DFT results

Nb2Mo5W5 (space group P2/c), -0.5% biaxial strain in the (001) plane by CHGNet 0.3.0 (machine-learned potential) => volume 16.3 Å³ per atom
triclinic C4H5NO4S (space group P-1), -1% isotropic strain within the (100) plane by PET-MAD-S 1.6+D3(BJ) (machine-learned potential) => volume 9.8 Å³ per atom [expt.: unstrained C4H5NO4S (P-1): volume = 10.29 Å³/atom (150 K, diffraction)]
trigonal NaLi2AcBi2 (space group P-3m1) by SCAN => volume 27.0 Å³ per atom
hexagonal Ti4AlGeC2 (space group P-6m2) by LDA => volume 13.0 Å³ per atom
TaCr7 (space group I4/mmm), at 6 GPa by MACE-MPA-0 (machine-learned potential) => volume 12.4 Å³ per atom
hexagonal MgAuSb (space group P6_3/mmc) by r2SCAN => volume 23.1 Å³ per atom
tetragonal Li3TaO4 (trilithium tantalate) (space group P-42_1m) by PET-OMat-S (machine-learned potential) => volume 9.9 Å³ per atom [expt.: Li3TaO4 (C2/c): volume = 9.39 Å³/atom (diffraction)]
ScAgSe2 (space group R-3m) by LAK => volume 23.4 Å³ per atom
Sr2HfNiO6 (space group P4/mmm), -1.5% biaxial strain in the (110) plane by PET-OMat-S (machine-learned potential) => volume 12.8 Å³ per atom
monoclinic ordered Pb2CdSe1.5Te1.5 (space group Cm), P = 3 GPa by PBEsol => volume 27.3 Å³ per atom
Al7As4Sb3 (space group R3) by rVV10 => volume 26.5 Å³ per atom
Cu3AgZn2Si2Te8 (space group C2), +0.5% biaxial strain in the (010) plane by PET-OMAD-S (machine-learned potential) => volume 27.0 Å³ per atom
orthorhombic Mo4Ir2PtAg (space group Pmm2), +1.5% isotropic strain within the (001) plane by PBEsol => volume 15.1 Å³ per atom
monoclinic YNaSn2S4 (space group P2/m) by PBEsol => volume 22.9 Å³ per atom
tetragonal MnFe5Pd2 (space group I4/mmm) by PBEsol => volume 12.6 Å³ per atom
tetragonal SrTiNiAs2 (space group I-4m2) by MACE-MPA-0 (machine-learned potential) => volume 20.6 Å³ per atom
hexagonal Nb5Ga3C (space group P6_3/mcm) by r2SCAN => volume 15.4 Å³ per atom
monoclinic Ni2Se3 (space group P2_1/m) by MACE-MPA-0 (machine-learned potential) => volume 18.0 Å³ per atom
tetragonal AgSbH6 (space group P4/mmm), P4/mmm ordering, 67% unlike pairs by PET-OMat-S (machine-learned potential) => volume 13.2 Å³ per atom
triclinic CaGe2O5, -0.75% isotropic strain within the (001) plane by r2SCAN => volume 11.3 Å³ per atom [expt.: unstrained CaGe2O5 (P-1): volume = 11.35 Å³/atom (diffraction)]
tetragonal Mn2IrCo2PdGa2 (space group P-4m2), P = 8 GPa by SevenNet-l3i5 (machine-learned potential) => volume 12.7 Å³ per atom
ZrCo2In (space group Fm-3m) by OFR2 => volume 14.9 Å³ per atom
monoclinic C4H10F4GeS2 (space group P2_1/c), P = 1.5 GPa by HSE06+D3(BJ) => volume 9.4 Å³ per atom [expt.: C4H10F4GeS2 (P21/c) at ambient pressure: volume = 10.28 Å³/atom (120 K, diffraction)]
trigonal Sn5S7 (space group P-3m1) by rev-vdW-DF2 => volume 23.4 Å³ per atom